Calculated properties

FeCoPd (I4mm) was studied in PBE, where its lattice parameter along the a axis equals 2.812 Å and its length of lattice vector c equals 9.830 Å. LiLaSb₂ (P4/nmm, tetragonal) was studied in PBEsol, where its lattice parameter along the a axis equals 4.335 Å and its length of lattice vector c equals 10.92 Å. A Ge substitutional on Ga (site 1 of 4) in Ga₄Te₂SeS (P3m1, trigonal) (1 in 16) was studied in PBE+D3(BJ), where its lattice parameter along the a axis equals 3.907 Å, its length of lattice vector c equals 16.01 Å, its average bond length at the dopant site (4 nearest neighbors) equals 2.618 Å and its per-atom volume change ΔV/V0 equals 0.134 %. Within LDA, Sn2Ge3Si3 (P3m1) is found to have a lattice parameter along the a axis of 4.064 Å and a length of lattice vector c of 13.32 Å. A Si substitutional on As (site 1 of 3) in B₄As₃Sb (Cm, monoclinic) (8.33% Si) was studied in r²SCAN, where its lattice parameter along the a axis equals 11.51 Å, its b-axis lattice constant equals 3.452 Å, its length of lattice vector c equals 6.009 Å, its average bond length at the dopant site (4 nearest neighbors) equals 2.040 Å and its per-atom volume change ΔV/V0 equals -0.529 %. Within PBEsol, Sn substituting for Ge (7-fold site) in Pt5NiGe3Si (Amm2) (1 in 9) is found to have a lattice parameter along the a axis of 7.430 Å, a b-axis lattice constant of 3.455 Å, a length of lattice vector c of 12.03 Å, an average bond length at the dopant site (7 nearest neighbors) of 2.653 Å and a per-atom volume change ΔV/V0 of 1.367 %. YIn₂AlN₄ (Pmm2, orthorhombic) was studied in PBE, where its lattice parameter along the a axis equals 3.267 Å, its b-axis lattice constant equals 4.684 Å, its length of lattice vector c equals 6.538 Å, its density equals 6.664 g/cm³, its average nearest-neighbour interatomic distance equals 2.239 Å and its average bond length from Y to its 6 closest atoms equals 2.343 Å. Within PBE, a Cd substitutional on In (site 1 of 5) in In₅AlSb₆ (P1, triclinic) (1 in 10) is found to have a lattice parameter along the a axis of 4.620 Å, a b-axis lattice constant of 8.016 Å, a length of lattice vector c of 12.31 Å, an average bond length at the dopant site (4 nearest neighbors) of 2.831 Å and a per-atom volume change ΔV/V0 of -0.578 %. Within r²SCAN+rVV10, a Cr substitutional on W in ordered W₀.₅Mo₀.₅Te₂ (Cm, monoclinic) (1 in 6) is found to have a lattice parameter along the a axis of 14.35 Å, a b-axis lattice constant of 3.554 Å, a length of lattice vector c of 6.155 Å, an average bond length at the dopant site (6 nearest neighbors) of 2.680 Å and a per-atom volume change ΔV/V0 of 0.069 %. ZnGaPS (R3m, rhombohedral) was studied in r²SCAN, where its lattice parameter along the a axis equals 3.832 Å and its length of lattice vector c equals 18.82 Å. Within r²SCAN, ordered IrIn₁.₂₅Ga₀.₇₅ (P4̄3m, cubic) is found to have a lattice parameter along the a axis of 6.190 Å. A Sb substitutional on S (site 1 of 3) in Pb₄SnS₃Te₂ (Fmm2, orthorhombic) (1 in 9) was studied in r²SCAN, where its lattice parameter along the a axis equals 6.212 Å, its b-axis lattice constant equals 6.205 Å, its length of lattice vector c equals 31.44 Å, its average bond length at the dopant site (6 nearest neighbors) equals 3.132 Å and its per-atom volume change ΔV/V0 equals 2.469 %. Within PBE, a Ni substitutional on Co in fluorite-type CoSi₂ (1 in 8) is found to have a lattice parameter along the a axis of 5.364 Å, an average bond length at the dopant site (8 nearest neighbors) of 2.348 Å and a per-atom volume change ΔV/V0 of 0.336 %. Ba₂ZrTiO₆ (Amm2, orthorhombic) was studied in PBEsol, where its lattice parameter along the a axis equals 8.082 Å, its b-axis lattice constant equals 5.834 Å, its length of lattice vector c equals 5.866 Å, its density equals 6.120 g/cm³, its average nearest-neighbour interatomic distance equals 2.125 Å and its average bond length from Zr to its 6 closest atoms equals 2.081 Å. A Ni substitutional on Pt (next to 2 Li and 10 Pt) in LiPt₇ (Fm3̄m, cubic) (1 in 28) was studied in PBEsol, where its lattice parameter along the a axis equals 7.725 Å, its average bond length at the dopant site (12 nearest neighbors) equals 2.701 Å and its per-atom volume change ΔV/V0 equals -0.854 %. A sheet of HfSSe was studied in PBEsol, where its lattice parameter along the a axis equals 3.654 Å, its b-axis lattice constant equals 6.325 Å, its average nearest-neighbour interatomic distance equals 2.574 Å, its thickness between the outermost atoms equals 3.228 Å and its average bond length from Hf to its 6 closest atoms equals 2.596 Å. Mg10InAs (Amm2) was studied in PBEsol, where its lattice parameter along the a axis equals 10.22 Å, its b-axis lattice constant equals 3.236 Å and its length of lattice vector c equals 15.81 Å. Mo substituting for Ta in BTaO4 (I41/amd) (1 in 6) was studied in PBEsol, where its lattice parameter along the a axis equals 6.231 Å, its length of lattice vector c equals 5.468 Å, its average bond length at the dopant site (8 nearest neighbors) equals 2.054 Å and its per-atom volume change ΔV/V0 equals -0.094 %. In experiments on La (Fm-3m), a = 5.303 Å (β (ccp)). Within r²SCAN, fcc La (Fm-3m) is found to have a lattice parameter along the a axis of 5.275 Å. zinc-blende SnC (F-43m) was studied in PBE, where its lattice parameter along the a axis equals 5.079 Å, its density equals 6.628 g/cm³, its average nearest-neighbour interatomic distance equals 2.199 Å and its minimum interatomic distance excluding H atoms equals 2.199 Å. ordered ZnS₀.₅Se₀.₅ (P3m1, trigonal) was studied in LDA, where its lattice parameter along the a axis equals 3.843 Å and its length of lattice vector c equals 12.60 Å. Experimentally, HfS3 (P21/m) has a = 5.114, b = 3.608, c = 8.974 Å (monoclinic ZrSe3-type, powder XRD, on the paper's own axes) and a density of 5.7 g/cm³. Within PBE+D3(BJ), HfS₃ (P2₁/m, monoclinic) is found to have a lattice parameter along the a axis of 5.045 Å, a b-axis lattice constant of 3.573 Å, a length of lattice vector c of 8.876 Å, a density of 5.746 g/cm³, an average nearest-neighbour interatomic distance of 2.333 Å and a cell angle beta (conventional cell) of 97.13 °. Within PBEsol, SrFePdGe₂ (I4̄m2, tetragonal) is found to have a lattice parameter along the a axis of 4.240 Å, a length of lattice vector c of 10.33 Å, a density of 7.069 g/cm³, an average nearest-neighbour interatomic distance of 2.614 Å and a minimum interatomic distance of 2.444 Å. Within PBEsol, Ag substituting for Co in hcp Co (P63/mmc) (under -1.2% of biaxial strain in the (0001) plane, 4.17% Ag) is found to have a lattice parameter along the a axis of 2.425 Å, a length of lattice vector c of 4.046 Å, an average bond length at the dopant site (12 nearest neighbors) of 2.505 Å and a per-atom volume change ΔV/V0 of 1.475 %.